MACE-MPA-0 (machine-learned potential) predicts that brookite titanium(IV) oxide (space group #61) has an average volume per atom of 11.1 Å³/atom. Experimentally, TiO2 (Pbca) has a volume of 10.72 Å³/atom (diffraction).
PBEsol predicts that the (110) surface of zinc-blende SiGe (space group F-43m) (7.8 Å film, hydrogen-capped) has an electron affinity χ of 3.39 eV.
PBEsol gives caesium graphite(10-10) (space group #191) (4.3-Å-thick slab) a work function φ of 4.20 eV.
r2SCAN predicts that ordered Sn0.75Ge0.25(11-20) (space group #156) (6.8 Å layer with hydrogen surface passivation) has a VBM depth below vacuum of 5.11 eV.
LDA gives the (11-20) surface of 9R-ZnS (space group R3m) (7.5 Å film) a calculated lowest direct band-gap energy E_dir of 2.613 eV. Experimentally, bulk ZnS (cubic, F-43m) has a band gap of 3.8 eV (single crystal).
PBE+D3(BJ) gives MgCdSeS (space group #8) (remark: doubtful: it includes the strain energy of another functional's geometry) a ΔE_f of -0.98 eV atom⁻¹.
revPBE+D3(BJ) predicts that Si substituting for As in Li2Mg3As2S (space group P4/mmm) (1 in 8) has a mean density of states in a window of roughly ±0.4 eV centred on E_F of 0.210 states/eV per atom.
PET-OMat-S (machine-learned potential) gives the neutral point defect Va_Zn in Cd2Zn2SeTe3 (space group #25) (relative to the pure elements, supercell of 32 atoms) an E_form of 2.19 eV.
PBE gives ordered Mg0.5Zn0.5O(11-20) (space group #160) (8.2-Å-thick slab) an electron affinity χ of 3.64 eV.
HSE06 predicts that BaCdPF (space group P4/nmm) has a calculated lowest direct band-gap energy E_dir of 1.909 eV.
LDA gives Bi substituting for Te (next to 2 Mo and 1 V) in Mo3VS2Te6 (space group Pmm2) (16.7% Bi) (remark: doubtful: the average over energy may be far from the value at the Fermi level itself, and can even change the other way) a mean density of states in a window of roughly ±0.4 eV centred on E_F of 0.394 states/eV per atom.
r2SCAN predicts that TaW(110) (space group #67) (6.6-Å-thick slab) has an average nearest-neighbor distance of 2.656 Å, a distance between the top and bottom atomic planes of the slab of 5.110 Å and a minimum nearest-neighbour distance of 2.591 Å.